Calculated properties

TaNa$_2$SbO$_6$ (P2$_1$/c)
functional: HSE06
theoretical least direct gap: 3.77 eV

potassium hexafluoroaluminate (Fm-3m)
functional: r2SCAN
electronic permittivity: 1.91
lowest optical vibration at Γ: -83 cm⁻¹
highest vibration at Γ, with the longitudinal shift: 668 cm⁻¹

BiBr3 (Cmcm)
functional: r2SCAN+D4
holes' least distance to the next band, among the states near their edge: 0.04 eV
hole mass in the lightest direction: 0.77 mₑ
hole mass in the heaviest direction: 4.37 mₑ
holes' distance to the next band at their edge: 0.15 eV
mean electron mass within the layers: 0.34 mₑ

MgWO4 (P-1)
functional: r2SCAN
highest vibration at Γ, without the longitudinal shift: 969 cm⁻¹
strongest Raman line between 120 and 400 cm⁻¹: 291 cm⁻¹
scattering efficiency of the strongest Raman line between 120 and 400 cm⁻¹: 197.8 10⁻⁹ per cm and steradian
scattering efficiency of all the Raman lines between 120 and 400 cm⁻¹, longitudinal ones aside: 567.6 10⁻⁹ per cm and steradian
share of the strongest Raman line between 120 and 400 cm⁻¹ in the spectrum's area: 8 %
lab value: MgWO4 (wolframite, P2/c): highest zone-centre phonon = 916.8 cm⁻¹ (highest Raman-active mode (Ag); infrared modes not listed, Raman spectroscopy)

cubic titanium trialuminide
functional: r2SCAN
plasma energy in r2SCAN: 6.02 eV
resistivity at 300 K of a square wire 8 nm wide in r2SCAN: 22.6 μΩ cm
phonon-limited resistivity at 77 K by Ziman's formula in r2SCAN: 0.86 μΩ cm
rise of the phonon-limited resistivity with temperature at 300 K in r2SCAN: 0.408 % per K
Drude lifetime of the electrons at 300 K in r2SCAN: 12.5 fs
ratio of the highest to the lowest resistivity by direction in r2SCAN: 1

TlSbO$_3$ (P-31c)
functional: optB86b-vdW
net magnetic moment: 0.00 μB/atom

LuCoC (P42/mmc)
functional: r2SCAN+rVV10
width of the hyperbolic range of photon energy: 0.00 eV
chroma C*: 2
lightness L*: 73
redness a*: 2
yellowness b*: -1
least plasma energy over polarisations: 1.74 eV

magnesium cyanamide (R-3m)
functional: r2SCAN
electronic permittivity: 3.21
lowest optical vibration at Γ: 260 cm⁻¹
highest vibration at Γ, with the longitudinal shift: 2284 cm⁻¹

YKTe$_2$ (R-3m)
functional: r2SCAN+rVV10
formation energy: -1.67 eV/atom

Y$_2$SrTe$_4$ (P2/m)
functional: r2SCAN+rVV10
net magnetic moment: 0.00 μB/atom

In$_2$CuLiS$_4$ (I-4)
functional: r2SCAN
density: 4.05 g/cm³
energy above competing phases: 3 meV/atom

Cs2AuCl4 (P-1)
functional: r2SCAN
spin polarisation of the current, negative for the minority spin: 0.0 %
lowest plasma frequency of any direction: 0.04 eV
highest plasma frequency in r2SCAN: 4.13 eV
resistivity times mean free path: 89.7 10⁻¹⁶ Ω m²
resistivity times mean free path, along the best axis: 30.0 10⁻¹⁶ Ω m²
root-mean-square Fermi velocity: 10.43 10⁵ m/s

lithium hydroxide (P4/nmm)
functional: r2SCAN
volume: 8.8 Å³/atom
lab value: volume = 9.08 Å³/atom (diffraction)

TlCsTe$_3$ (Imm2)
functional: r2SCAN+rVV10
volume: 38.5 Å³/atom

KMgBr3 (P63/mmc)
functional: r2SCAN+rVV10
remark: without LO-TO splitting
highest zone-center phonon frequency: 346 cm-1

AuLaOTe (P4/nmm)
functional: r2SCAN
density: 9.01 g/cm³
energy above competing phases: 105 meV/atom
cohesive energy: 5.10 eV/atom

AlMg$_2$B$_6$ (P6/mmm)
functional: r2SCAN
density: 2.85 g/cm³
energy above competing phases: 1 meV/atom

Bi$_3$Ba$_2$KO$_9$ (P-3m1)
functional: HSE06
theoretical band gap: 0.00 eV

SnSc$_2$I$_2$ (R-3m)
functional: PBEsol with the coupling to phonons
Sommerfeld coefficient γ: 4.42 mJ/(mol K²)

antiperovskite AlCe$_3$N
functional: r2SCAN
density: 6.47 g/cm³
energy above competing phases: -25 meV/atom
cohesive energy: 4.94 eV/atom
states at Fermi level: 1.15 per eV per atom

Pd$_2$BaGe (P6$_3$/mmc)
functional: r2SCAN
density: 7.46 g/cm³
energy above competing phases: 59 meV/atom
cohesive energy: 4.20 eV/atom
states at Fermi level: 0.55 per eV per atom

inverse Heusler RuFe$_2$Si
functional: phonons alone in PBEsol, with the spins held in order, at 300 K
phonon-limited resistivity at 300 K: 34.43 μΩ cm
phonon-limited mean free path of electrons at 300 K: 3.8 nm

Li2MgBr4 (Pmn21)
functional: r2SCAN, Reuss's bound at 300 K
Reuss bulk modulus at 300 K by r2SCAN: 9.3 GPa

Tl$_9$SbTe$_3$S$_3$ (P1)
functional: r2SCAN+rVV10
net magnetic moment: 0.00 μB/atom

SnPo (R-3m)
functional: r2SCAN+rVV10
formation energy: -0.15 eV/atom

LuCoB$_2$O$_6$ (R-3), temperature: 300, grain: 20
functional: r2SCAN
lattice thermal conductivity in its best direction at 300 K by the Boltzmann equation in r2SCAN: 14.47 W/(m K)
mean lattice thermal conductivity with one isotope of each element at 300 K by the Boltzmann equation in r2SCAN: 14.01 W/(m K)
share of the heat-carrying phonons' scattering that is by four-phonon collisions at 300 K by the Boltzmann equation in r2SCAN: 4 %
free path beyond which half of the heat is carried at 300 K by the Boltzmann equation in r2SCAN: 115.8 nm

Rh$_4$Ca$_3$Ge$_4$ (I-43m)
functional: r2SCAN
theoretical band gap: 0.00 eV

CuLi$_2$Sb (F-43m)
functional: r2SCAN+rVV10
net magnetic moment: 0.00 μB/atom

BiAu$_2$Mg$_3$ (P4/mmm)
functional: r2SCAN
formation energy: -0.43 eV/atom

mercuric fluoride (Pnma)
functional: HSE06
theoretical band gap: 2.68 eV

Na2MgGeS4 (I-4)
functional: r2SCAN
density: 2.37 g/cm³
cohesive energy: 3.60 eV/atom

Zr$_2$NaCS$_2$ (P-3m1)
functional: r2SCAN
theoretical band gap: 0.00 eV